When ordered Al₂Hf₀.₅Ti₀.₅O₅ in No. 38 is calculated with B3LYP, the theoretical maximum bandgap in the neighbourhood of the Fermi energy is 5.086 eV and the theoretical energy of the lowest unoccupied state relative to the highest occupied state is 5.086 eV.

When Bi substituting for Sn in Si2GeSn in P3m1 (25% Bi) is calculated with DFT (LDA), the density of states within about 0.4 eV of the Fermi energy is 0.204 states/eV per atom.

We ran DFT (PBEsol) on rocksalt hafnium nitride in No. 225 and found that its density of states within about 0.4 eV of the Fermi energy is 0.297 states/eV per atom.

We ran PET-MAD-S 1.6+D3(BJ) (machine-learned potential) on ordered Cd₀.₆Zn₀.₄S₀.₆Se₀.₄ in No. 160 and found that its bulk modulus B_0 is 61 GPa.

When a neutral S-on-Se antisite (site 1 of 3) in a sheet of Sb4SSe5 (20-atom cell) is calculated with DFT (PBEsol), the IP is 5.4 eV.

We ran PBE+D3(BJ) on a 2D sheet of NbCoTe₂ in No. 14 (1 layer) and found that its density of states within about 0.2 eV of the Fermi energy is 0.818 states/eV per atom.

When a (0001)-oriented film of zirconium (Zr) (about 8 Å thick) is calculated with revPBE, the density of states within about 0.2 eV of the Fermi energy is 1.337 states/eV per atom.

When a neutral Al vacancy in Ga2AlAs3 in P3m1 (24-atom cell) is calculated with RPBE+D3, the theoretical maximum bandgap in the neighbourhood of the Fermi energy is 0.442 eV and the theoretical energy of the lowest unoccupied state relative to the highest occupied state is 0.000 eV.

When the Al_Si defect in 2H-silicon carbide (under -0.5% of biaxial strain in the (0001) plane, 25% Al) is calculated with hybrid DFT (HSE06) (remark: doubtful), the M_tot per cell is 0.280 μB and the maximum local spin moment is 0.130 μB.

When a 2D sheet of Al₃In₂GaTe₃Se₃ is calculated with PET-OMat-S (machine-learned potential), the ΔE_f is -0.5 eV per atom.

We ran DFT (PBE) on a (0001)-oriented ilmenite zinc metastannate surface (9.5 Å film) and found that its CBM depth below vacuum is 4.9 eV.

When a (010)-oriented monoclinic zirconia surface (5.2 Å film) is calculated with DFT (LDA) (remark: doubtful: it includes the strain energy of another functional's geometry), the specific surface energy is 2.6 J m-2. In the lab, ZrO2 (monoclinic, P21/c) shows a mean surface energy of 1.9 J/m² (surface enthalpy, derived from experimental data).

We ran DFT (PBE) on a (010)-oriented Ba₂BiTaO₆ surface in No. 12 (9.1 Å film) and found that its IP is 4.5 eV.

When CoNi₂Cu₂ in No. 139 is calculated with EAM (force field), the lowest Γ-point phonon frequency excluding acoustic modes (imaginary reported as negative) is 115.2 cm⁻¹.

When W₂MoS₄Se₂ in No. 8 is calculated with PET-OMat-S+D3(BJ) (machine-learned potential), the Voigt–Reuss–Hill shear modulus is 36.44 GPa, the isotropic Young's modulus in the Voigt–Reuss–Hill (VRH) scheme is 89.77 GPa and the ν_H is 0.232.

When LaMnFeIr₂As₁₂ in No. 2 is calculated with DFT (PBEsol), the theoretical energy band gap is 0.4 eV.

We ran PBE+D3 on a (10-10)-oriented ordered Sn₀.₅Ge₀.₅ surface in No. 186 (7.5 Å film, hydrogen-capped) and found that its theoretical energy band gap is 0.7 eV.

We ran DFT (PBEsol) on the Se_Sb defect in ordered AlSb₀.₂₅As₀.₇₅ in No. 215 (1 in 4) (remark: doubtful) and found that its M_tot per cell is 0.108 μB and its maximum local spin moment is 0.001 μB.

We ran PW91 on a (110)-oriented surface of hawleyite (cadmium sulfide) (8.4 Å film) and found that its CBM depth below vacuum is 4.5 eV. When CdS (P63mc) is measured, the electron affinity is 4.8 eV (single crystal, photoemission).

We ran DFT (PBE) on the (10-10) surface of MnBi in P63/mmc (7.5 Å film) and found that its WF is 4.4 eV.

We ran DFT (r2SCAN) on vanadium on the niobium site in ordered Ta₀.₅Nb₀.₅C in No. 187 (1 in 8) and found that its density of states within about 0.4 eV of the Fermi energy is 0.384 states/eV per atom.

We ran DFT (PBE) on the neutral Ru_Si defect in Ru₂Si in No. 62 (24-atom cell, Ru-rich) (remark: doubtful: it includes the strain energy of another functional's geometry) and found that its defect formation energy is 0.9 eV.

We ran DFT (PBEsol) on a (100)-oriented ZrTiN surface in No. 65 (6.9 Å film) and found that its density of states within about 0.2 eV of the Fermi energy is 0.707 states/eV per atom.

When a 2D sheet of ordered BiOCl₀.₅Br₀.₅ in No. 11 (2 layers) is calculated with SevenNet-0+D3(BJ) (machine-learned potential), the energy of cleavage is 0.4 J m-2.

We ran DFT (r2SCAN) on the neutral V_Sb defect (next to 3 Al and 1 Ga) in ordered Ga₀.₂Al₀.₈Sb in No. 8 (50-atom cell) and found that its mean outward relaxation of the nearest neighbours around the defect is -0.412 Å and its largest displacement magnitude among host-lattice atoms is 0.592 Å.

We ran PET-OMAD-S (machine-learned potential) on the neutral Cuᵢ defect in ordered Zn₂Ge₀.₅Si₀.₅O₄ in No. 82 (28-atom cell, from the pure elements) and found that its defect formation energy is 3.2 eV.

When the (11-20) surface of Nb4C3 in R-3m (7.8 Å film) is calculated with DFT (r2SCAN), the specific surface energy is 3.3 J m-2.

When a (100)-oriented ordered In₀.₆Ga₀.₄P₀.₆As₀.₄ surface in No. 44 (6.2 Å film) is calculated with DFT (PBE), the IP is 5.0 eV.

We ran DFT (PBE) on the Fe_B defect in wurtzite boron phosphide (1 in 18) and found that its substitution energy E_sub is 2.7 eV.

We ran DFT (PBE) on a (11-20)-oriented PtCuAl₄ surface in No. 166 (6.2 Å film) and found that its WF is 4.3 eV.

When NbWTe₄ in No. 187 is calculated with rev-vdW-DF2, the density of states within about 0.4 eV of the Fermi energy is 0.475 states/eV per atom.

When a (11-20)-oriented ordered HgSe₀.₅Te₀.₅ surface in No. 156 (11.2 Å film) is calculated with PBE+D3(BJ), the CBM depth below vacuum is 4.4 eV.